Computed values

r2SCAN gives C15 HfW2 (Fd-3m) a V/N of 18 Å3/atom. In experiments on HfW2 (Fd-3m), the volume is 18.08 Å³/atom (diffraction).
r2SCAN gives NaOs3O9 (P4/mmm, No. 123) a maximum local magnetic moment of 0.46 μ_B, a J_s of 0.00 T, a Fermi-level spin polarization magnitude of 0.0 % and an energetic preference for ferromagnetism over the lowest-lying alternative ordering of -22 meV per magnetic atom.
the Wannier-Mott model (on r2SCAN's masses and permittivity) gives chalcopyrite CuGaSe2 (I-42d, No. 122) an exciton radius in the hydrogenic Wannier-Mott model of 85.1 Å and a Wannier-Mott exciton binding energy of 0.009 eV.
a learned potential, at 300 K with vibrations, on a structure that the potential relaxed and DFT didn't predicts that NiSi4P3 (Pmm2, No. 25) has a volume at room temperature from a machine-learned potential including vibrational effects of 17.90 Å3/atom.
r2SCAN+rVV10 predicts that beta-HfNBr has a static k value of 10.
r2SCAN predicts that YBiTe8 (P4mm) has an energy width of the hyperbolic regime of 1.20 eV, a C* (CIE L*C*h) of 1, a CIELAB L* of 82, a CIELAB a* of 1, a CIELAB b* of 1 and a lowest plasma energy E_p over electric-field directions of 0.21 eV.
PBEsol gives Th2Tl (I4/mcm, No. 140) an electron-phonon resistivity at 300 K of 40 micro-ohm cm.
r2SCAN+rVV10 predicts that PdP4S5 (P21/m) has a lowest optical phonon frequency of 42 1/cm and a top of the phonon spectrum at Γ with the LO–TO correction applied of 499 1/cm.
PBE predicts that ordered Hf0.5Ti0.5Re (Fm-3m, No. 225) has a ħω_p (minimum over directions) of 7.31 eV, an ω_p (maximum over directions) of 7.31 eV, an rms group velocity of electrons at the Fermi energy of 6.99 10⁵ m/s, a resistivity–MFP product of 6.9 10⁻¹⁶ Ω m², a (ρλ)_min (best transport axis) of 6.9 10⁻¹⁶ Ω m² and a ρ × λ (worst-case axis) of 6.9 10⁻¹⁶ Ω m².
PBEsol, quasi-harmonic to first order gives Ti2BC (P-3m1, No. 164) an average linear thermal expansion coefficient at room temperature (PBEsol) of 4.9 ppm/K, a mean linear CTE (300–1000 K, PBEsol) of 6.5 ppm/K and a GGA-PBEsol mean Grüneisen coefficient at room temperature of 1.00.
r2SCAN gives CsCaICl2 (Cmcm, No. 63) an optical dielectric constant calculated with r2SCAN of 2.95.
r2SCAN gives NiSi3P4 (P-43m) (temperature: 300) a proportion of heat-carrying phonon scattering due to four-phonon interactions in an r2SCAN BTE calculation at room temperature of 5 % and a Λ at κ_cum/κ_L = 0.5 (r2SCAN phonon BTE, 300 K) of 168.0 nm.